{"compound": "In2AuPd", "space_group": "Fm-3m, No. 225", "method": "DFT-HSE06", "remark": "doubtful: it includes the strain energy of another functional's geometry", "formation energy per atom [eV/atom]": -0.41}
{"compound": "CuIrAg", "space_group": "P4/nmm, No. 129", "method": "HISS+SOC", "calculated electronic band gap [eV]": 0.00}
{"compound": "CdZnSi2As4", "space_group": "I-4, No. 82", "method": "DFT-r2SCAN", "calculated density [g cm⁻³]": 4.880, "mean distance to the closest neighbouring atom [angstrom]": 2.409, "a [angstrom]": 5.753, "lattice parameter c [angstrom]": 10.97, "average of the 4 shortest interatomic distances from the Zn site [angstrom]": 2.482}
{"compound": "NbHfN2", "space_group": "Pmm2, No. 25", "method": "DFT-r2SCAN", "calculated density [g cm⁻³]": 10.94, "mean distance to the closest neighbouring atom [angstrom]": 2.250, "a [angstrom]": 2.882, "b lattice parameter [angstrom]": 3.020, "lattice parameter c [angstrom]": 5.224, "average of the 6 shortest interatomic distances from the Hf site [angstrom]": 2.267}
{"compound": "ZnPdY", "space_group": "Cmcm, No. 63", "method": "DFT-PBEsol", "longitudinal wave speed c_L in a polycrystal [km/s]": 4.513, "aggregate shear-wave velocity V_S [km/s]": 2.289, "Θ_D (elastic) [K]": 286.9}
{"compound": "Ga2Co3B2", "space_group": "Cmmm, No. 65", "method": "DFT-r2SCAN", "remark": "doubtful: two programs disagree under PBEsol", "b lattice parameter [angstrom]": 16.72}
{"compound": "Ba4SbCl5", "space_group": "Immm, No. 71", "method": "DFT-r2SCAN", "remark": "without LO-TO splitting", "maximum zone-center phonon frequency (no LO-TO splitting) [cm-1]": 179}
{"compound": "Ga2PdIrSr", "space_group": "I-4m2, No. 119", "method": "DFT-r2SCAN", "formation energy per atom [eV/atom]": -0.70}
{"compound": "Ir9FeCr2", "space_group": "P-3m1, No. 164", "method": "MACE-MPA-0 (machine-learned potential)", "bulk modulus B_0 [GPa]": 343}
{"compound": "Cu2PdFe", "space_group": "P4mm, No. 99", "method": "DFT-PBEsol", "atomic volume [Å^3/atom]": 12.2}
{"compound": "AgCu4Y", "space_group": "F-43m, No. 216", "method": "DFT-HSE06", "DOS within ~0.2 eV of E_F [states/eV per atom]": 0.478}
{"compound": "CoSi", "space_group": "C2/m, No. 12", "method": "DFT-r2SCAN", "remark": "without LO-TO splitting", "maximum zone-center phonon frequency (no LO-TO splitting) [cm-1]": 436, "expt.": "CoSi (B20 cubic, P213): highest zone-centre phonon = 423.4 cm⁻¹ (single crystal, 40 K, inelastic neutron scattering)"}
{"compound": "GaSbO4", "space_group": "F-43m, No. 216", "method": "DFT-r2SCAN", "calculated density [g cm⁻³]": 2.855, "mean distance to the closest neighbouring atom [angstrom]": 1.808, "a [angstrom]": 8.408, "average of the 4 shortest interatomic distances from the Sb site [angstrom]": 1.840, "expt.": "GaSbO4 (rutile, P42/mnm): density = 6.54 g/cm³"}
{"compound": "Zn2Be2TeSe3", "space_group": "Pm, No. 6", "system": "+2% (100) biaxial strain, out-of-plane dimension fixed", "method": "DFT-HSE06", "calculated electronic band gap [eV]": 2.25}
{"compound": "AgCu5", "space_group": "P4/mmm", "system": "-0.75% uniaxial strain along [110]", "method": "WC", "remark": "doubtful: the k-mesh, or the interpolation on it, may be too coarse", "strain energy [meV/atom]": 0.629, "uniaxial normal stress (compression negative) [GPa]": -0.873}
{"compound": "AlW2", "space_group": "P-3m1, No. 164", "method": "SevenNet-0 (machine-learned potential)", "elastic constant C44 [GPa]": 35.42, "Poisson's ratio (Voigt–Reuss–Hill average)": 0.423, "longitudinal wave speed c_L in a polycrystal [km/s]": 4.776, "aggregate shear-wave velocity V_S [km/s]": 1.740, "Θ_D (elastic) [K]": 235.0}
{"compound": "ScTiP2", "space_group": "R-3m", "method": "r²SCAN+SOC", "atomic volume [Å^3/atom]": 17.0}
{"compound": "YNaSeTe", "space_group": "R3m, No. 160", "method": "DFT-HSE06", "calculated lowest direct band-gap energy E_dir [eV]": 3.066, "hole effective mass m_h* harmonically averaged over directions [m0]": 0.402}
{"compound": "TiWSi", "space_group": "Pmmn, No. 59", "method": "WC", "DOS within ~0.2 eV of E_F [states/eV per atom]": 0.555}
{"compound": "Mg2Cu3Ni", "space_group": "P-3m1, No. 164", "system": "lattice parameters set to NiCu3Al2 values", "method": "DFT-PBEsol", "DOS within ~0.2 eV of E_F [states/eV per atom]": 0.489}
{"compound": "GaInTe2", "space_group": "P3m1, No. 156", "method": "DFT-HSE06", "calculated lowest direct band-gap energy E_dir [eV]": 0.954}
{"compound": "SnCaN2", "space_group": "P4/nmm, No. 129", "method": "mBJ", "remark": "doubtful", "hole effective mass m_h* harmonically averaged over directions [m0]": 0.731}
{"compound": "ZnSiN2", "space_group": "I-42d, No. 122", "method": "DFT-PBEsol", "lowest optical phonon frequency at Γ (imaginary shown as negative) [cm-1]": 179.0, "mean electronic dielectric constant ε_∞": 5.226, "Tr(κ_L)/3 at 300 K [W/m-K]": 53.82, "κ_lat ⊥ c at 300 K [W/m-K]": 52.82, "c-axis phonon thermal conductivity κ_ph at T = 300 K [W/m-K]": 55.84, "average lattice thermal conductivity of the isotopically pure crystal at 300 K [W/m-K]": 56.61}
{"compound": "In2Pb2STe4", "space_group": "P-3m1, No. 164", "method": "DFT (LDA)", "formation energy per atom [eV/atom]": -0.35}